First-principles data

rutile MgF$_2$ (space group P4$_2$/mnm) by DFT (PBEsol) => unit-cell parameter a 4.625 Å, c-axis lattice parameter 3.055 Å; vs observed: a = 4.621, c = 3.05 Å (sellaite, rutile type, 291 K, X-ray diffraction)
As1 Bi1 Cu4 P2 S4 (space group Pm) by PET-MAD-S 1.6 (machine-learned potential) => V/N 19.5 Å3/atom
TaSe2 (space group P63/mmc), sheet, 1 layer by DFT (PBE) => workfunction 5.43 eV; vs observed: TaSe2 (P63/mmc): work function 5.5 eV (film, 4 layers, in-situ ultraviolet photoemission)
C2 Sb1 V1 (space group R3m) by PBE+D3(BJ) => unit-cell parameter a 3.274 Å, c-axis lattice parameter 20.64 Å, crystallographic density D$_x$ 5.114 g/cm^3, mean nearest-neighbour (NN) spacing 1.999 Å, mean interlayer d-spacing 6.882 Å
B1 Ga1 N4 Zn3 (space group Cc) by PET-OMAD-S+D3(BJ) (machine-learned potential) => formation energy from the elements -0.19 eV per atom
wurtzite GaP, Ge dopant on a P site, 1/18 substitution by DFT (PBE) => unit-cell parameter a 3.891 Å, c-axis lattice parameter 6.412 Å, mean dopant–neighbour distance over the 4 closest atoms 2.424 Å, atomic volume change ΔΩ/Ω$_0$ 0.773 %
SiO2 (space group P6322) by DFT (r2SCAN) => V/N 15.7 Å3/atom; vs observed: SiO2 (P3221): volume 12.55 Å³/atom (diffraction)
C2 Si2 Sn1 Ta1(11$\bar{2}$0) surface (space group P3m1), 7.8 Å thick film by DFT (PBE) => mean nearest-neighbour (NN) spacing 2.029 Å, geometric slab thickness excluding atomic radii 7.096 Å, separation of the closest pair of atoms 1.784 Å
I2 Pb1(001) surface (space group P4$_2$/mnm), 9.5 Å thick film by DFT (LDA) => valence band maximum below the vacuum level 6.19 eV
ZnZrO3 (space group C2/m) by MACE-MPA-0+D3(BJ) (machine-learned potential) => V/N 13.6 Å3/atom
ZrTiSe4 (space group P2/m) by MACE-MPA-0 (machine-learned potential) (remark: doubtful: it includes the strain energy of another functional's geometry) => formation energy from the elements -1.18 eV per atom
Co4 Mo5 Si6 Ti1 (space group Amm2) by DFT (PBEsol) (remark: doubtful: it includes the strain energy of another functional's geometry) => formation energy from the elements -0.53 eV per atom
Ge1 Si1 Ti2 (space group C2/m), As dopant on a Si site, dopant: As, 14.3% by DFT (PBEsol) => DOS near E$_F$ (about ±0.4 eV) 0.640 states/eV per atom
Ga1 La1 Sb2(110) surface (space group C222$_1$), 12.8 Å thick film by PET-OMat-S (machine-learned potential) => surface formation energy 0.76 J m-2
Ga1 N4 Sc3 (space group Pmm2), Si dopant on a Ga site, 1/4 substitution by DFT (PBE) => calculated widest band gap in the vicinity of the Fermi level 1.267 eV, calculated E$_{LUMO}$ − E$_{HOMO}$ 0.000 eV
Mo1 S1 Se1 (space group Cm), 2D sheet, N = 3 layers by PBE+D3(BJ) => calculated band gap 0.91 eV; vs observed: Mo1 S1 Se1 (P3m1): band gap 1.96 eV (film, 1 layer, 13 K, scanning tunnelling spectroscopy)
Cu2 Ga1 In1 O4(11$\bar{2}$0) surface (space group P$\bar{3}$m1), 6.3 Å thick film by DFT (PBEsol) => mean nearest-neighbour (NN) spacing 1.866 Å, geometric slab thickness excluding atomic radii 5.069 Å, separation of the closest pair of atoms 1.822 Å
Ga1 Li1 Se2 (space group R3m) by DFT (PBEsol) (remark: doubtful: it includes the strain energy of another functional's geometry) => formation energy from the elements -0.77 eV per atom
N5 Sc4 Y1 (space group Immm) by DFT (PBE) => unit-cell parameter a 3.248 Å, b 4.616 Å, c-axis lattice parameter 16.27 Å, crystallographic density D$_x$ 4.612 g/cm^3, mean nearest-neighbour (NN) spacing 2.260 Å, mean Sc–neighbor distance (6 nearest neighbors) 2.290 Å
Cr1 Mo3 N4(11$\bar{2}$0) surface (space group P$\bar{6}$m2), 7.0 Å thick film by DFT (r2SCAN) (remark: doubtful: it includes the strain energy of another functional's geometry) => surface formation energy 2.46 J m-2
C15 NbCr2 (space group Fd-3m), Ti substituting for Nb, 1 in 8 by r²SCAN+rVV10 => DOS near E$_F$ (about ±0.4 eV) 0.843 states/eV per atom
alpha-Si$_3$N$_4$ (space group P31c), O dopant on a N site (site 4 of 4), 1/16 substitution by DFT (PBEsol) => calculated widest band gap in the vicinity of the Fermi level 4.134 eV, calculated E$_{LUMO}$ − E$_{HOMO}$ 0.000 eV; vs observed: undoped Si3N4 (P31c): optical gap 5.6 eV (powder, diffuse reflectance edge)
Se1 Te7 W4 (space group Cm) by rVV10 => calculated widest band gap in the vicinity of the Fermi level 0.739 eV, calculated E$_{LUMO}$ − E$_{HOMO}$ 0.739 eV
ThCr2Si2-type BaPd$_2$As$_2$ by PET-OMAD-S (machine-learned potential) => formation energy from the elements -0.76 eV per atom
alpha-TiCl$_3$, neutral Ti vacancy, 32-atom supercell by DFT (LDA) (remark: doubtful) => DOS near E$_F$ (about ±0.4 eV) 0.500 states/eV per atom, spin polarization near E$_F$ 61.77 %
Nb1 P1(110) surface (space group I4$_1$md), 8.2 Å thick film by DFT (PBEsol) => workfunction 4.01 eV
As3 Cs8 I4 Mg4 Sb1 (space group P1) by DFT (LDA) => CBM effective mass 0.21 m_0
Mo1 S2, neutral S vacancy in a sheet, 36-atom simulation cell, biaxially strained in-plane by +1.2% by revTPSS => electron affinity (EA) 4.76 eV
Hg2 Se1 Te1(11$\bar{2}$0) surface (space group P3m1), 4.6 Å thick film by DFT (PBE) => electron affinity (EA) 3.90 eV
Al1 B1 P4 Sc2 (space group Cm) by DFT (r2SCAN) => polycrystalline shear modulus in the Voigt-Reuss-Hill approximation 23.66 GPa, Young's modulus (Voigt–Reuss–Hill average) 64.80 GPa, ω$_{max}$(Γ) of the simulation cell 541.7 cm^-1, Poisson's ratio (Hill) 0.369, polycrystalline longitudinal elastic wave velocity v$_l$ 6.492 km s⁻¹, transverse elastic wave velocity in the polycrystal 2.956 km s⁻¹
O5 Ta2 (space group Cmmm) by PET-OMAD-S (machine-learned potential) => V/N 13.8 Å3/atom; vs observed: O5 Ta2 (Pmmm): volume 12.73 Å³/atom (diffraction)
Cs3 O2 Rb1 (space group Pn$\bar{3}$m) by DFT (LDA) (remark: doubtful: it includes the strain energy of another functional's geometry) => ΔH$_{mix}$ relative to Rb$_2$O (Fm$\bar{3}$m) and Cs$_2$O (Fm$\bar{3}$m) 7.488 meV/atom